Computed values

## ordered AlP₀.₅As₀.₂₅Sb₀.₂₅ (Pmm2, #25), [001] axis strained uniaxially by +1.5%
PBEsol results
distance from aluminum to the furthest atom in its first coordination sphere: 2.623 Å
mean lateral strain ε_lat: -0.490 %

## WMoRh₃Al₇ (P312, #149)
PBE results
average volume per atom: 15 Å³/atom

## NaGe (Fd3̄m, #227)
PBE results
average volume per atom: 22 Å³/atom

## h-BN (P6₃/mmc, #194), relaxed from P63/mmc
HSE06@PBE results
computed direct gap Eg,dir: 4.841 eV
experimental value: BN (hexagonal layered, P63/mmc): smallest direct gap 6.36 eV (film, 300 K, photocurrent excitation spectroscopy)

## Cs₂AgBiBr₆ (I4/mmm, #139)
PBEsol results
average volume per atom: 35 Å³/atom

## HfMn3Fe3Ge6 (P2), +2% uniaxial strain along [100]
PBEsol results
unit-cell edge length a: 5.066 Å
b: 7.948 Å
lattice constant c: 4.991 Å
density: 9.043 g/cc
average nearest-neighbor distance: 2.486 Å
shortest center-to-vertex distance in the Ge coordination polyhedron: 2.451 Å

## W3MoO12 (P4/mmm), -1% biaxial strain in the (110) plane
LDA results
average volume per atom: 13 Å³/atom

## GeSSe (P3m1)
PET-MAD-S 1.6+D3(BJ) (machine-learned potential) results
elastic stiffness constant C44: 8.66 GPa